Computed values

Within LDA, InAl<sub>3</sub>Sb<sub>2</sub>P<sub>2</sub> (space group P3m1, #156) is found to have a lowest optical phonon at the zone centre (negative if imaginary) of 40.24 cm⁻¹.

Within PBEsol, Sr2SnO4 (space group P21/m) (at 4 GPa) is found to have a lowest optical phonon at the zone centre (negative if imaginary) of -118.2 cm⁻¹, a mean electronic relative permittivity of 3.628 and a long-wavelength refractive index (mean over directions) of 1.905.

Within r2SCAN, Ta2Pb (space group I4/mmm) (-1.2% biaxial strain in the (110) plane) is found to have a lowest optical phonon at the zone centre (negative if imaginary) of 119.3 cm⁻¹.

Within PBEsol, Sc<sub>6</sub>AlN<sub>7</sub> (space group Immm, #71) (ε<sub>biax</sub> = +1.6% in the (001) plane, all other strains zero) is found to have a lowest optical phonon at the zone centre (negative if imaginary) of -112.1 cm⁻¹.

Within MACE-MPA-0 (machine-learned potential), PbSe<sub>2</sub> (space group I4/mcm, #140) is found to have a lowest optical phonon at the zone centre (negative if imaginary) of -34.54 cm⁻¹.

Within PET-OMat-S (machine-learned potential), Zr2CuAl2 (space group P4/mbm) is found to have a lowest optical phonon at the zone centre (negative if imaginary) of 75.67 cm⁻¹.

Within GFN1-xTB (tight binding), InGa4As2P3 (space group R3m) is found to have a lowest optical phonon at the zone centre (negative if imaginary) of 39.02 cm⁻¹.

Within r2SCAN, In<sub>3</sub>GaAl<sub>2</sub>N<sub>6</sub> (space group P3m1, #156) ((0001) in-plane biaxial strain of +2.4%) is found to have a lowest optical phonon at the zone centre (negative if imaginary) of 57.83 cm⁻¹.

Within r2SCAN, ordered Mg<sub>0.5</sub>Hg<sub>0.5</sub>Se (space group P-4m2, #115) is found to have a lowest optical phonon at the zone centre (negative if imaginary) of 36.80 cm⁻¹, a mean lattice thermal conductivity at 300 K of 1.860 W/(m K), a lattice thermal conductivity across the c axis at 300 K of 2.106 W/(m K), a lattice thermal conductivity along the c axis at 300 K of 1.367 W/(m K) and a mean lattice thermal conductivity at 300 K with a single isotope of each element of 1.883 W/(m K).

WFe<sub>3</sub>Si<sub>2</sub> (space group P4/mmm, #123) (+1.5% strain along the [100] axis, no transverse cell relaxation) was studied in HSE06, where its lowest optical phonon at the zone centre (negative if imaginary) equals 126.0 cm⁻¹.

Experiment gives GeO2 (P3121) a refractive index of 1.735 (quartz) and a size of the birefringence of 0.04 (hexagonal). Experiment gives GeO2 (P42/mnm) an electronic permittivity of 4.4 (along c). hexagonal GeO<sub>2</sub> was studied in SG4, where its lowest optical phonon at the zone centre (negative if imaginary) equals 117.5 cm⁻¹, its mean electronic relative permittivity equals 3.113, its long-wavelength refractive index (mean over directions) equals 1.764 and its birefringence (extraordinary less ordinary index) equals 0.031.

Within MACE-MPA-0 (machine-learned potential), In<sub>4</sub>As<sub>2</sub>NP (space group Cm, #8) (under uniaxial strain of +3% in the [001] direction) is found to have a lowest optical phonon at the zone centre (negative if imaginary) of 47.70 cm⁻¹.

delta-WN was studied in PET-OMat-S (machine-learned potential), where its lowest optical phonon at the zone centre (negative if imaginary) equals 328.2 cm⁻¹.

Within B3LYP, WO<sub>3</sub> (space group P-42<sub>1</sub>m, #113) ((001) in-plane biaxial strain of -0.75%) is found to have a lowest optical phonon at the zone centre (negative if imaginary) of -26.91 cm⁻¹.

Within PBEsol, Bi<sub>3</sub>O<sub>4</sub>Br (space group P4/mmm, #123) is found to have a lowest optical phonon at the zone centre (negative if imaginary) of 55.23 cm⁻¹, a mean electronic relative permittivity of 6.864, an onset of strong absorption (10 per μm) of 2.977 eV, a reflectance at 589 nm of 25.01 %, a refractive index at 589 nm of 3.000 and an extinction coefficient at 589 nm of 0.041.

Within PBEsol, ScPdNiIn (space group F-43m, #216) is found to have a lowest optical phonon at the zone centre (negative if imaginary) of 106.4 cm⁻¹, an electron-phonon coupling constant λ of 0.416 and an electrons' mean free path at 300 K of 6.000 nm.

Within PET-OMat-S (machine-learned potential), delafossite AgInO<sub>2</sub> (under uniaxial strain of -1.2% in the [1-100] direction) is found to have a lowest optical phonon at the zone centre (negative if imaginary) of 78.05 cm⁻¹.

ordered Hf<sub>0.5</sub>Zr<sub>0.5</sub>Au (space group P4mm, #99) was studied in PET-OMAD-S (machine-learned potential), where its lowest optical phonon at the zone centre (negative if imaginary) equals 94.42 cm⁻¹.

Ni<sub>2</sub>CuIn (space group I4/mmm, #139) was studied in SevenNet-0 (machine-learned potential), where its lowest optical phonon at the zone centre (negative if imaginary) equals 127.8 cm⁻¹.

Ti<sub>2</sub>MoAlN<sub>2</sub> (space group Imm2, #44) was studied in PET-MAD-S 1.6 (machine-learned potential), where its lowest optical phonon at the zone centre (negative if imaginary) equals 172.2 cm⁻¹.

Within r2SCAN, BaSiTeO<sub>6</sub> (space group P-6c2, #188) is found to have a lowest optical phonon at the zone centre (negative if imaginary) of 60.03 cm⁻¹, a mean electronic relative permittivity of 3.187, a long-wavelength refractive index (mean over directions) of 1.785 and a birefringence (extraordinary less ordinary index) of -0.092.

Nb<sub>8</sub>Cr (space group I4/mmm, #139) was studied in r2SCAN, where its lowest optical phonon at the zone centre (negative if imaginary) equals 109.0 cm⁻¹.

TiZnIn<sub>2</sub> (space group P4/mmm, #123) was studied in WC (remark: doubtful: differences from other cells or methods may come from unequal k-meshes, smearings or other settings), where its lowest optical phonon at the zone centre (negative if imaginary) equals 98.08 cm⁻¹.

Within PBEsol, Nb<sub>2</sub>Ni<sub>4</sub>Al<sub>3</sub>Ge<sub>3</sub> (space group I4/mmm, #139) (at a pressure of 5 GPa) is found to have a lowest optical phonon at the zone centre (negative if imaginary) of 94.58 cm⁻¹.